Compound	Symmetry	System	Method	Remark	Result	expt.
Hf2ZrNbN4	I-4m2	-	PET-OMAD-S (machine-learned potential)	-	volume 11.3 Å³ per atom	-
TiTaMo4	Cmmm	-	DFT-PBEsol	-	bulk modulus 237 GPa	-
RbNiInCl6	P312	neutral indium self-interstitial, 27-atom simulation cell, with respect to the elemental phases	r2SCAN+rVV10	doubtful: it includes the strain energy of another functional's geometry	defect formation energy 1.00 eV	-
zinc monoselenide	Pmmn	(010) slab, 6.1 Å thick film	PET-OMAD-S (machine-learned potential)	-	surface energy 0.25 J/m²	ZnSe (F-43m): surface energy = 0.6 J/m² ((110) face, fracture energy, fracture experiments)
Y2Sc2CSb2	I4/mmm	(100) slab, 6.7 Å thick film	DFT-r2SCAN	-	mean distance to the nearest neighbour 2.538 Å; distance between the film's outermost nuclei 4.850 Å; shortest distance between two atoms 2.204 Å	-
Ta2WAlC2	P3m1	hafnium incorporated on the tantalum sublattice (site 3 of 4), site fraction 1/16	N12	doubtful: the cells may differ in a second way, such as a distortion that only some of them made, so their differences needn't come from the stated change	density of states within about 0.4 eV of the Fermi level 0.354 states/eV per atom	-
MgPd5Te	P4/mmm	selenium incorporated on the tellurium sublattice, site fraction 1/4	DFT-r2SCAN	-	lattice constant a 4.021 Å; lattice constant c 7.248 Å; mean distance from the doped site to its 8 nearest neighbours 2.597 Å; change in volume per atom -1.323 %	-
ordered Cs0.5K0.5NaTe	P21/m	-	evGW0@r2SCAN	-	computed band gap 3.56 eV	-
monoclinic NiCo2Se4	-	(001) slab, 15.8 Å thick film	DFT-r2SCAN	-	computed band gap 0.00 eV	-
Ga2Al4N3P3	Cm	neutral phosphorus-on-gallium antisite (4-fold site), 24-site supercell	DD-RSH-CAM	-	computed widest gap near the Fermi level 1.014 eV; computed gap between filled and empty levels 1.014 eV	-
Ba3Ti2SnO9	Cmm2	-	HSE12s	-	computed widest gap near the Fermi level 4.387 eV; computed gap between filled and empty levels 4.387 eV	-
Sr2CaMgCl8	Immm	-	DFT (LDA)	-	mean electron mass 0.49 electron masses	-
Ta5Rh4Pt	P4/mmm	(110) slab, 6.0 Å thick film	DFT-r2SCAN	-	work function 4.50 eV	-
ScAl2CNO	R-3m	-	DFT-r2SCAN	-	lattice constant a 3.227 Å; lattice constant c 44.40 Å	-
CrRhPt14	P4/mmm	neutral missing platinum atom (site 1 of 5), 32-site supercell	PBEsol+DMFT	-	largest lasting moment of a d shell in the paramagnet 2.918 μB; largest instantaneous moment of a d shell 3.333 μB	-
ordered In0.6Ga0.4As0.2Sb0.8	Imm2	-	DFT-PBEsol	without LO-TO splitting	top optical phonon 213 cm⁻¹	-
YPdZn	P-62m	(10-10) slab, 18.7 Å thick film	DFT-r2SCAN	-	density of states within about 0.2 eV of the Fermi level 0.703 states/eV per atom	-
Ba3SrNb2O9	P-3m1	Sc substituting for Nb, 1 in 4	SevenNet-l3i5 (machine-learned potential)	-	substitution energy 2.74 eV	-
CdHg4As2I4	P21	-	DFT-HSE06	-	computed widest gap near the Fermi level 1.674 eV; computed gap between filled and empty levels 1.674 eV	-
RuNiCuAl2	I4mm	(100) slab, 4.4 Å thick film	DFT-HSE06	doubtful: it includes the strain energy of another functional's geometry	surface energy 2.50 J/m²	-
CsAuSe3	C2/c	-	DFT-HSE06	-	lattice constant a 6.683 Å; lattice constant b 14.01 Å; lattice constant c 7.893 Å; density 5.385 g/cm³; mean distance to the nearest neighbour 2.637 Å; β of the conventional cell 108.9 °	a = 6.466, b = 13.75, c = 7.624 Å (single crystal, single-crystal X-ray diffraction, on the paper's own axes)
Rb2Cu2HfTe4	C2/m	As substituting for Te (3-fold site), 4.17% As	DFT (LDA)	-	density of states within about 0.4 eV of the Fermi level 0.177 states/eV per atom	-
BaSn2O3	Imma	(100) slab, 9.2 Å thick film	MS-B86bl	-	computed smallest direct gap 1.146 eV	-
Sc6ZnTe2	P-62m	(10-10) slab, 6.7 Å thick film	DFT-PBEsol	-	work function 3.32 eV	-
InCrS3	-	neutral missing sulfur atom (next to 1 Cr and 2 In) in a sheet, 20-site supercell	HISS	-	computed widest gap near the Fermi level 1.658 eV; computed gap between filled and empty levels 1.658 eV; net spin moment of the cell 12 μB; largest spin moment on one atom 3.060 μB	-
BeGaSiN3	Cc	-	DFT-PBEsol	-	hole mass (harmonic mean over directions) 0.791 m_e; shear modulus (Hill average) 144.6 GPa; Young's modulus (Hill average) 353.6 GPa; highest zone-centre vibration of the computed cell 856.0 cm⁻¹; Poisson's ratio (Hill average) 0.223; longitudinal speed of sound in a polycrystal 9.560 km/s	-
normal spinel magnesium aluminium oxide	-	copper incorporated on the aluminum sublattice, site fraction 1/16	DFT-HSE06	-	computed widest gap near the Fermi level 3.641 eV; computed gap between filled and empty levels 3.172 eV; net spin moment of the cell 2 μB; largest spin moment on one atom 1.002 μB	-
K3Ta2PbO9	P-3m1	neutral missing potassium atom (site 2 of 2), 30-atom simulation cell, with respect to the elemental phases	DFT-HSE06	doubtful: it includes the strain energy of another functional's geometry	defect formation energy 5.55 eV	-
TlHgAsS3	Cmce	Au substituting for Hg, 1 in 4	DD-r2SCANH	-	computed widest gap near the Fermi level 0.955 eV; computed gap between filled and empty levels 0.000 eV	-
Pt2Ge	P31m	-	DFT-HSE06	-	density of states within about 0.4 eV of the Fermi level 0.180 states/eV per atom	-
niobium trisulphide-I	P-1	vanadium incorporated on the niobium sublattice (site 1 of 2), site fraction 1/8	r2SCAN+rVV10	-	substitution energy 0.85 eV	-
Rb3BAs2	C2/c	gallium incorporated on the boron sublattice, doped with 25% gallium	GW (G0W0 from PBEsol)	doubtful: differences from other cells or methods may come from unequal k-meshes, smearings or other settings	computed widest gap near the Fermi level 2.138 eV; computed gap between filled and empty levels 2.138 eV	-